Calculated properties

MACE-MPA-0 (machine-learned potential) predicts that monoclinic HfNb3 intermetallic in P2/m has a Hill-averaged shear modulus G_H of 20.59 GPa, an E_Hill of 58.95 GPa, a Voigt-Reuss-Hill Poisson ratio ν_VRH of 0.432, a polycrystalline longitudinal sound velocity of 4.159 km/s, a transverse elastic wave velocity in the polycrystal of 1.443 km/s and a Debye temperature (elastic) of 182.4 K. DFT (PBEsol) predicts that monoclinic yttrium scandium gallium nitride (YSc4GaN6) in Cm has a formation enthalpy of -1.67 eV atom⁻¹. HSE06 hybrid DFT gives orthorhombic zirconium tin sulfide (ZrSnS4) in Imma a calculated VBM–CBM gap of 1.07 eV. PBE+U gives Cs3CrF7 in P4/mbm a max. atomic spin moment m_s of 2.000 Bohr magnetons. PBE+D3(BJ) gives monoclinic SrC2N2S2 in C2/c (-2.4% uniaxial strain along [010]) a calculated smallest direct gap of 3.770 eV. DFT-LDA predicts that monoclinic ordered CuCl0.25I0.75 in Cm (at 0.5 GPa) has a calculated smallest direct gap of 1.140 eV. r2SCAN+D3(BJ) predicts that orthorhombic cadmium gallium antimonide (CdGa2Sb2) in Cmmm (on the lattice of CdGa2Bi2) has an electronic density of states near the Fermi level (within about 0.2 eV) of 0.467 states/eV per atom. DFT (PBEsol) gives orthorhombic ordered Ta0.5Nb0.5C in Imm2 a V/N of 11.3 Å^3/atom. HSE06@PBE gives Sn2OF2 in C2/m (-2.25% uniaxial strain along [001], other dimensions held) (remark: doubtful: the k-points may have missed a band edge, or a crossing of bands) a calculated VBM–CBM gap of 3.13 eV. r2SCAN meta-GGA gives B5N2As3 in Imm2 (at 16 GPa) (remark: doubtful: so small a gap may close between the k-points) a calculated VBM–CBM gap of 0.05 eV. PET-OMat-S (machine-learned potential) predicts that WC-type NbN in P-6m2 (-2.4% biaxial strain in the (10-10) plane) has a strain energy per atom of 29.80 meV atom⁻¹ and an average in-plane stress (tensile positive) of -18.75 GPa. PET-MAD-S 1.6 (machine-learned potential) predicts that rhombohedral Cd2Zn3S4Se in R3m (at 1 GPa) has a V/N of 22.1 Å^3/atom. rev-vdW-DF2 predicts that tetragonal CuInBi intermetallic in I4mm has a formation enthalpy of 0.16 eV atom⁻¹. PET-MAD-S 1.6 (machine-learned potential) predicts that trigonal Zn2Hg4S3Te3 in P3m1 has a Hill-averaged shear modulus G_H of 15.18 GPa, an E_Hill of 41.17 GPa, an elastic stiffness c11 of 65.54 GPa, an elastic stiffness c12 of 33.86 GPa, an elastic stiffness c13 of 35.70 GPa and an elastic stiffness c33 of 94.45 GPa. DFT (PBEsol) gives trigonal silver copper chloride (AgCuCl2) in P3m1 (+3.6% biaxial strain in the (0001) plane) (remark: doubtful: the gap is so narrow that the bands may be inverted) a directional harmonic mean hole mass ⟨1/m_h*⟩⁻¹ of 0.675 mₑ. r2SCAN+D3(BJ) gives cristobalite-type BPO4 in I-4 a V/N of 10.3 Å^3/atom. Measurements on BPO4 (I-4) find a volume of 10.38 Å³/atom (diffraction). DFT (PBE) predicts that CuPt-ordered Ga0.5Al0.5As in R3m (+1.5% uniaxial strain along [1-100]) (remark: without LO-TO splitting) has a highest-frequency Γ mode without LO–TO splitting of 348 cm-1. DFT (PBEsol) predicts that monoclinic indium yttrium aluminum nitride (In2Y3Al3N8) in Pm has a directional harmonic mean hole mass ⟨1/m_h*⟩⁻¹ of 1.370 mₑ. HSE06 hybrid DFT predicts that tetragonal YPbPTe in P4/mmm (remark: doubtful: the step to a band edge, which was taken from another method's bands, may not hold here) has a calculated VBM–CBM gap of 0.35 eV. MEAM (force field) gives Mn2Co3Ni3 in P-4m2 (-1% uniaxial strain along [001]) a V/N of 11.2 Å^3/atom. DFT (PBEsol) gives orthorhombic ordered Hf0.25Ti0.75O2 in Cmmm a directional harmonic mean hole mass ⟨1/m_h*⟩⁻¹ of 2.488 mₑ. GFN1-xTB (tight binding) gives zinc-blende InP in F-43m (-1% uniaxial strain along [110]) (remark: without LO-TO splitting) a highest-frequency Γ mode without LO–TO splitting of 335 cm-1. Experimentally, unstrained InP (zinc blende (B3), F-43m) has a highest zone-centre phonon of 306.9 cm⁻¹ (confocal micro-Raman). DFT (PBEsol) gives trigonal magnesium indium hafnium oxide (MgIn2HfO6) in P-3m1 (+1.5% uniaxial strain along [11-20]) (remark: doubtful) a directional harmonic mean hole mass ⟨1/m_h*⟩⁻¹ of 1.494 mₑ. r2SCAN meta-GGA predicts that orthorhombic lead palladium sulfide (PbPdS2) in Imma (at 2 GPa) has a V/N of 21.4 Å^3/atom.